DFT results

formula  space group  experiment  functional  remark  computed VBM–CBM gap [eV]
intermetallic MgCdGa  Pnma  -  r²SCAN+rVV10  -  0.00
beta-MgMoO4  C2/m  optical gap 4.97 eV (the energy at which the edge's Urbach tails converge, from 100 to 500 K, by optical absorption, on a single crystal)  DFT-HSE06  -  5.18
Al7Cd8ScSb8Te8  P1  -  HSEsol  -  2.00
Ga7SbB8F32  I-42m  -  DFT-HSE06  -  1.88
SrZn4O5 (strontium zinc oxide)  P63mc  -  DD-RSH-CAM with spin-orbit coupling  -  3.72
intermetallic ZnGaSnBi3  Imm2  -  r²SCAN+rVV10  -  0.00
Sn4FeCu7Se4S8  P1  -  DFT-HSE06  -  0.50
Sm3GaO6 (samarium gallium oxide)  Cmc21  -  DFT-HSE06  4f levels left out  5.31
Ga2GeTe  I-42d  -  DFT-HSE06  -  1.14
Li3BS3  Pnma  -  DFT-HSE06  -  4.14
Zn3BeS4  R3m  -  DFT-HSE06  -  3.88
CuCd2GaS4 (copper cadmium gallium sulfide)  Cm  -  DFT-HSE06  -  1.14